Calculated properties

At the vdW-DF-cx level, PbZnS2 (#8) shows a volume of 23.5 Å³/atom.

At the PBE level, ordered Hf0.25Zr0.75O2 (#115) (-0.8% biaxial strain in the (001) plane) shows a volume of 11.3 Å³/atom.

At the SevenNet-l3i5 (machine-learned potential) level, SrCu2O3 (Cmmm) (-2% biaxial strain in the (001) plane) shows a volume of 13.2 Å³/atom.

According to PET-MAD-S 1.6 (machine-learned potential), CuInAl (#69) has a volume of 16.9 Å³/atom.

According to MACE-MPA-0 (machine-learned potential), VWO5 (#107) has a volume of 17.5 Å³/atom.

According to PBEsol, RuNiSi4 (#166) (at 2.5 GPa) has a volume of 13.8 Å³/atom.

According to MACE-MPA-0 (machine-learned potential), CoTe (#63) has a volume of 17.7 Å³/atom.

According to PET-OMat-S (machine-learned potential), Ru2GeSi (P4/mmm) (at 8 GPa) has a volume of 12.9 Å³/atom.

At the PBE level, Pb2MgSe2Te (#164) (+2.4% uniaxial strain along [0001]) shows a volume of 28.7 Å³/atom.

At the optB88-vdW level, Rb4IrAuC4 (#164) shows a volume of 26.1 Å³/atom.

Experimentally, SiSe2 (Ibam) has a volume of 28.25 Å³/atom (diffraction). According to PET-OMat-S+D3(BJ) (machine-learned potential), SiSe2 (#136) has a volume of 20.9 Å³/atom.

When BN (F-43m) is measured, the volume is 5.91 Å³/atom (diffraction). At the PBEsol level, w-BN shows a volume of 5.9 Å³/atom.

Experimentally, unstrained SiO2 (P6222) has a volume of 13.23 Å³/atom (diffraction). According to PBEsol, SiO2 (#180) (+1% biaxial strain in the (0001) plane) has a volume of 13.9 Å³/atom.

According to PBE, Sc2NiGa8 (#123) has a volume of 16.9 Å³/atom.

As measured, LiMgAuSn (F-43m) has a volume of 16.89 Å³/atom (diffraction). At the r2SCAN level, LiMgAuSn (#216) shows a volume of 18.2 Å³/atom.

At the SevenNet-l3i5 (machine-learned potential) level, ordered Ge0.7Si0.3 (#160) (+0.5% biaxial strain in the (11-20) plane) shows a volume of 22.8 Å³/atom.